Simulation summary

| compound | space group | system | method | remark | result | experiment |
|---|---|---|---|---|---|---|
| SiC | Imm2, no. 44 | - | r2SCAN+rVV10 | doubtful | density of states within about 0.2 eV of the Fermi energy 0.211 states/eV per atom | - |
| TiHfCN | R3m, no. 160 | - | DFT (PBE) | - | density of states within about 0.2 eV of the Fermi energy 0.296 states/eV per atom; Fermi velocity averaged over the Fermi surface 6.686 10⁵ m/s | - |
| SbVS4 | P-6m2 | - | DFT (LDA) | doubtful: it includes the strain energy of another functional's geometry | ΔH_f -0.4 eV per atom | - |
| SiSn | P63/mmc | - | revPBE | doubtful: it includes the strain energy of another functional's geometry | ΔH_f 0.4 eV per atom | - |
| La₃TiSc₂O₉ | Cmmm, no. 65 | on the lattice of La3TiAl2O9 | DFT (r2SCAN) | - | density of states within about 0.4 eV of the Fermi energy 0.323 states/eV per atom | - |
| Sr2RuNbO6 | I4/m | +0.75% biaxial strain in the (001) plane | MACE-MPA-0 (machine-learned potential) | - | mean atomic volume 13 Å³ per atom | - |
| MnSnSe₃ | R3, no. 146 | spins ferromagnetic | DFT (r2SCAN) | doubtful: it includes the strain energy of another functional's geometry | ΔH_f -0.5 eV per atom | - |
| GeS | - | two-dimensional structure | DFT (PBE) | - | average in-plane Young's modulus of the sheet 18.18 N/m | - |
| WSSe | P-6m2, no. 187 | on the lattice of ReSSe | r2SCAN+D3(BJ) | - | nearest-neighbor distance averaged over all atoms 2.476 Å; mean distance between the tungsten site and the 6 closest atoms 2.476 Å | - |
| PbWS₂Se₂ | P2/m, no. 10 | -0.8% uniaxial strain along [001] | rev-vdW-DF2 | - | calculated energy gap 0.0 eV | - |
| corundum-type In₂O₃ | R-3c, no. 167 | - | DFT (r2SCAN) | - | mean atomic volume 13 Å³ per atom | volume 12.61 Å³/atom (diffraction) |
| AlGaN₂ | P3m1, no. 156 | - | PET-OMAD-S (machine-learned potential) | - | mean atomic volume 11 Å³ per atom | - |
| InGaSe₃ | P6₃/mmc, no. 194 | - | DFT (PBE) | without LO-TO splitting | ω_max(Γ) 244 cm⁻¹ | - |
| cubic Laves phase ThIr₂ | - | - | MACE-MPA-0 (machine-learned potential) | - | mean atomic volume 19 Å³ per atom | volume 18.73 Å³/atom (diffraction) |
| NbTa₅IrPt | Pmm2, no. 25 | +1% biaxial strain in the (100) plane | DFT (PBE) | - | mean atomic volume 18 Å³ per atom | - |
| W₂S₃Se | P-6m2, no. 187 | P-6m2 order with 20% unlike pairs | MACE-MPA-0+D3(BJ) (machine-learned potential) | - | mean atomic volume 19 Å³ per atom | - |
| Mn₂GaAl₂Pb | P4mm, no. 99 | - | r2SCAN+rVV10 | - | magnetization M 1.0 μB per atom | - |
| VTaSe₄ | P-6m2, no. 187 | spins alternating (10-10) planes | vdW-DF-cx | - | calculated energy gap 0.0 eV | - |
| CdCu₃SnSiO₈ | R3m, no. 160 | - | MACE-MPA-0 (machine-learned potential) | - | B_0 119 GPa | - |
| WSe₃ | Pm-3m, no. 221 | - | PET-MAD-S 1.6 (machine-learned potential) | - | VRH shear modulus G 22.73 GPa; E_VRH 62.26 GPa; elastic modulus C11 176.4 GPa; elastic modulus C12 31.25 GPa; elastic modulus C44 7.61 GPa | - |
| Li₂PdSb | F-43m, no. 216 | - | DFT (PBEsol) | - | density of states within about 0.2 eV of the Fermi energy 0.308 states/eV per atom; Fermi velocity averaged over the Fermi surface 8.187 10⁵ m/s; ħω_p (directional average) 6.039 eV; direction-averaged resistivity scaling figure of merit (ρ_0λ) 11.47 10⁻¹⁶ Ω m² | - |
| Ti₂NbN₃ | I4/mmm, no. 139 | +1.5% biaxial strain in the (001) plane | DFT (PBEsol) | - | density of states within about 0.2 eV of the Fermi energy 0.439 states/eV per atom; energy difference ΔE with respect to the unstrained lattice 9.516 meV per atom; mean biaxial stress (tension positive) 10.18 GPa | - |
| Sn2SSe | - | sheet | DFT (r2SCAN) | doubtful: it relaxed to a cell whose proportions differ from the given one's by over 8% | electron affinity 3.2 eV | - |
| Ti₃SnO₈ | C2/m, no. 12 | +1.2% biaxial strain in the (001) plane | GFN1-xTB (tight binding) | - | calculated minimum direct band gap 1.488 eV | - |